Calculated properties

Experimentally, unstrained Cu2ZnSnS4 (I-4) has a volume of 20.02 Å³/atom (293 K, diffraction). When CZTS [I-4] ([100] axis strained uniaxially by +4.5%) is calculated with PET-OMAD-S+D3(BJ) (machine-learned potential), the volume is 18.9 Å³ per atom.

We ran GFN1-xTB (tight binding) on FeNi3Si8 [Cmmm] and found that its volume is 14.6 Å³ per atom.

When Na4Ni2O5 [Fddd] is calculated with PBE+U, the volume is 11.9 Å³ per atom.

We ran SevenNet-0 (machine-learned potential) on TaSbO5 [I4mm] (external pressure of 9 GPa) and found that its volume is 17.3 Å³ per atom.

When AlB3P4 [Imm2] is calculated with r²SCAN+D3(BJ), the volume is 18.2 Å³ per atom.

We ran DFT-PBE on Cs2LiBiI6 [P4/mmm] and found that its volume is 47.5 Å³ per atom.

Experimentally, Ba2OTe (P4/nmm) has a volume of 31.49 Å³/atom (200 K, diffraction). When Ba2OTe [R-3m] is calculated with DFT-PBE, the volume is 31.7 Å³ per atom.

We ran PET-OMAD-S+D3(BJ) (machine-learned potential) on WMoS2Se2 [P-6m2] (-1% biaxial strain in the (0001) plane) and found that its volume is 17.2 Å³ per atom.

When CdInAlO4 [R3m] is calculated with PET-MAD-S 1.6 (machine-learned potential), the volume is 12.2 Å³ per atom.

We ran DFT-PBE on Li2NaPb [Fm-3m] and found that its volume is 21.8 Å³ per atom.

When VNbCSi [R3m] is calculated with DFT-PBEsol, the volume is 12.6 Å³ per atom.

When Sr2SnMnO6 [P-3m1] is calculated with CHGNet 0.3.0 (machine-learned potential) (remark: not the ground state), the volume is 14.6 Å³ per atom.